Zn$_2$Cd$_3$S$_2$Te$_3$ in Imm2 was studied in HSE06 hybrid DFT, where its calculated smallest valence-to-conduction band gap at the same k-point equals 1.552 eV.
Within HSE12, Pb$_5$SrSe$_6$ in C2/m (same cell size and shape as SrCa$_5$Se$_6$) is found to have a calculated smallest valence-to-conduction band gap at the same k-point of 1.309 eV.
AgAlS2 in R3m was studied in HSE06 hybrid DFT, where its calculated smallest valence-to-conduction band gap at the same k-point equals 2.824 eV, its harmonic mean of the directional hole effective masses equals 0.614 m_e and its median of the energy distribution of optical transitions equals 7.133 eV. When AgAlS2 (I-42d) is measured, the band gap is 3.19 eV (the energy of the direct band-edge exciton, at 300 K, by thermoreflectance spectroscopy, on a single crystal).
Within r²SCAN+rVV10, Cd$_3$MgSSe$_3$ in P3m1 ((0001)-plane biaxial strain: -4.5%, cell clamped out of plane) is found to have a calculated smallest valence-to-conduction band gap at the same k-point of 1.573 eV.
CdAuKTe$_2$ in P2/c was studied in N12-SX, where its calculated smallest valence-to-conduction band gap at the same k-point equals 2.724 eV.
Pb2Ag2Bi2Se3S3 in Pm was studied in HSE06 hybrid DFT, where its calculated smallest valence-to-conduction band gap at the same k-point equals 1.617 eV.
Within HSE06 hybrid DFT, Be$_2$Cd$_6$Se$_5$Te$_3$ in P3m1 is found to have a calculated smallest valence-to-conduction band gap at the same k-point of 0.943 eV.
Within HSE06 hybrid DFT, palmierite-type strontium orthovanadate is found to have a calculated smallest valence-to-conduction band gap at the same k-point of 5.427 eV. When it is measured, the band gap is 3.45 eV (powder, 295 K, UV-visible diffuse reflectance).
Within r²SCAN-L, ZnSrAsH in R-3m is found to have a calculated smallest valence-to-conduction band gap at the same k-point of 1.717 eV.
Ba4SiBr4 in C2/m (on the lattice of Ba4SiCl4) was studied in HSE06 hybrid DFT, where its calculated smallest valence-to-conduction band gap at the same k-point equals 0.575 eV.
Zn$_4$Cd$_2$STe$_2$Se$_3$ in Cm (-1% (001) biaxial strain) was studied in HSE06 hybrid DFT, where its calculated smallest valence-to-conduction band gap at the same k-point equals 1.807 eV, its energy relative to the unstrained structure equals 2.045 meV atom⁻¹ and its half-trace of the in-plane stress tensor (compression negative) equals -1.087 GPa.
Within HSE12+SOC, C$_3$H$_3$ClN$_2$O$_3$ in P2$_1$/m is found to have a calculated smallest valence-to-conduction band gap at the same k-point of 4.655 eV and a harmonic mean of the directional hole effective masses of 3.101 m_e.